First-principles data

Within r2SCAN+rVV10, ThScBi [I4/mmm] is found to have a shear modulus of 33 GPa and a Young's modulus of 86 GPa.
Within r2SCAN meta-GGA, Zr2O2Te [P-3m1, trigonal] is found to have a shear modulus of 26 GPa and a Young's modulus of 73 GPa.
Within r2SCAN meta-GGA, GeMo2O6 [P42/mnm, tetragonal] is found to have a shear modulus of 120 GPa and a Young's modulus of 312 GPa.
Ce6Cu2ZrO16 [Fddd] was studied in r2SCAN+U, where its shear modulus equals 69 GPa and its Young's modulus equals 180 GPa.
In2LiAsTe2 [P-4m2, tetragonal] was studied in r2SCAN+rVV10, where its shear modulus equals 15 GPa and its Young's modulus equals 41 GPa.
PbGaZr4C2 [P-6m2, hexagonal] was studied in r2SCAN meta-GGA, where its shear modulus equals 89 GPa and its Young's modulus equals 219 GPa.
Al3MoNbTiSi3 [Fdd2, orthorhombic] was studied in r2SCAN meta-GGA, where its shear modulus equals 100 GPa and its Young's modulus equals 248 GPa.
Within r2SCAN meta-GGA, Al4Fe3N5 [C222, orthorhombic] is found to have a shear modulus of 88 GPa and a Young's modulus of 227 GPa.
W8ReAl2Si6 [I4mm] was studied in r2SCAN meta-GGA, where its shear modulus equals 169 GPa and its Young's modulus equals 415 GPa.
As measured, CaO (Fm-3m) has a shear modulus of 81 GPa and a Young's modulus of 200 GPa (ceramic). lime (CaO) was studied in r2SCAN+rVV10, where its shear modulus equals 84 GPa and its Young's modulus equals 204 GPa.
Within r2SCAN meta-GGA, Zn2Li6P [P-3m1, trigonal] is found to have a shear modulus of 29 GPa and a Young's modulus of 72 GPa.
Within r2SCAN meta-GGA, FeNi3 [C2/m] is found to have a shear modulus of 100 GPa and a Young's modulus of 259 GPa.
Ta2Ir2Sr3KO12 [Pn-3, cubic] was studied in r2SCAN meta-GGA, where its shear modulus equals 90 GPa and its Young's modulus equals 233 GPa.
Within r2SCAN+rVV10, VO2F [Cc] is found to have a shear modulus of 50 GPa and a Young's modulus of 106 GPa.
ZnPtSe2 [P42/mmc] was studied in r2SCAN+rVV10, where its shear modulus equals 14 GPa and its Young's modulus equals 40 GPa.
SnIn2O4 [Fd-3m, cubic] was studied in r2SCAN meta-GGA, where its shear modulus equals 11 GPa and its Young's modulus equals 33 GPa.